tetragonal GeScSbSe₂Te₂ [I4̄m2], uniaxial strain ∥ [001]: -2.4% by SevenNet-0 (machine-learned potential) => volume 28.2 Å³/atom
K3NaS2O8 [P-3m1], at 10 GPa by GGA-PBEsol => volume 12.1 Å³/atom; vs lab value: K3NaS2O8 (P-3m1) at ambient pressure: volume 14.59 Å³/atom (diffraction)
orthorhombic LaZn₂ [Imma], at p = 2 GPa by r²SCAN => volume 21.2 Å³/atom; vs lab value: LaZn2 (Imma) at ambient pressure: volume 23.00 Å³/atom (diffraction)
InGa4AlAs6 [P3m1] by SevenNet-l3i5 (machine-learned potential) => volume 24.8 Å³/atom
orthorhombic bismuth orthoborate [Pnma], at p = 3 GPa by MACE-MPA-0 (machine-learned potential) => volume 11.9 Å³/atom; vs lab value: BiBO3 (P21/c) at ambient pressure: volume 13.07 Å³/atom (diffraction)
trigonal YScIn₂Al₂N₆ [P3m1], uniaxial strain ∥ [0001]: -0.5% by GGA-PBEsol => volume 11.2 Å³/atom
tetragonal GaAlP₂ [P4̄m2], +2.4% isotropic strain within the (110) plane by PET-OMAD-S (machine-learned potential) => volume 20.8 Å³/atom
hexagonal CaPt₅ [P6/mmm] by LDA => volume 17.4 Å³/atom
cubic TiNbRuAl [F4̄3m], at p = 7.5 GPa by GGA-PBEsol => volume 14.9 Å³/atom
tetragonal TiWO₅ [I4mm], at p = 4 GPa by r²SCAN => volume 16.9 Å³/atom
monoclinic lithium zinc orthogermanate [C2/m] by rigid-ion Morse (force field) => volume 8.8 Å³/atom
tetragonal strontium titanium oxide [P4mm], at p = 15 GPa by GGA-PBEsol => volume 11.0 Å³/atom; vs lab value: SrTiO3 (Pm-3m) at ambient pressure: volume 11.91 Å³/atom (diffraction)
rhombohedral Cd₂Zn₃S₃Se₂ [R3m], uniaxial strain ∥ [0001]: +1.5% by GGA-PBEsol => volume 22.8 Å³/atom
IrAl3 [Pm-3m] by PET-MAD-S 1.6 (machine-learned potential) => volume 14.2 Å³/atom
hexagonal molybdenum mononitride [P6₃/mmc], +0.8% isotropic strain within the (0001) plane by GGA-PBE => volume 10.2 Å³/atom; vs lab value: unstrained MoN (P63mc): volume 10.01 Å³/atom (diffraction)
wurtzite indium(III) antimonide [P6₃mc] by LDA => volume 33.7 Å³/atom; vs lab value: InSb (F-43m): volume 33.85 Å³/atom (diffraction)
orthorhombic GeZrO₃ [Amm2] by PBE+U => volume 14.6 Å³/atom
rhombohedral Y₃Sc₄N₇ [R3̄m], R3̄m ordering, 14% unlike pairs by r²SCAN => volume 12.8 Å³/atom
monoclinic AgIn [Pm], +1.6% isotropic strain within the (001) plane by r²SCAN => volume 21.1 Å³/atom
orthorhombic LiLaPbP₂ [Pmmm] by PET-MAD-S 1.6 (machine-learned potential) => volume 22.1 Å³/atom
BiSbTe2 [P3m1] by MACE-MPA-0+D3(BJ) (machine-learned potential) => volume 32.7 Å³/atom
monoclinic PdPtGe [Pm] by PET-OMAD-S (machine-learned potential) => volume 14.9 Å³/atom
monoclinic W₂Mo₂Se₃Te₅ [Pm] by r2SCAN+rVV10 => volume 24.3 Å³/atom
trigonal PbNbCSn [P3m1] by PET-OMat-S (machine-learned potential) => volume 21.7 Å³/atom
hexagonal NaMgP [P6₃mc] by GGA-PBEsol => volume 24.6 Å³/atom
monoclinic ZrTi₂PtSi₄ [Pm] by PET-OMat-S (machine-learned potential) => volume 15.8 Å³/atom
Ta3VO10 [Amm2] by PET-MAD-S 1.6 (machine-learned potential) => volume 16.3 Å³/atom
B3 zinc(II) oxide by PET-OMat-S (machine-learned potential) => volume 12.4 Å³/atom; vs lab value: ZnO (P63mc): volume 11.90 Å³/atom (298 K, diffraction)
monoclinic TiSi₂O₆ [C2], uniaxial strain ∥ [010]: +1% by r²SCAN => volume 14.5 Å³/atom
orthorhombic GaAlPSb [Pmm2] by LDA => volume 23.8 Å³/atom
Ge2Si [I4/mmm] by GGA-PBEsol => volume 17.4 Å³/atom
α-quartz germanium oxide by rigid-ion Morse (force field) => volume 16.6 Å³/atom; vs lab value: volume 13.53 Å³/atom (diffraction)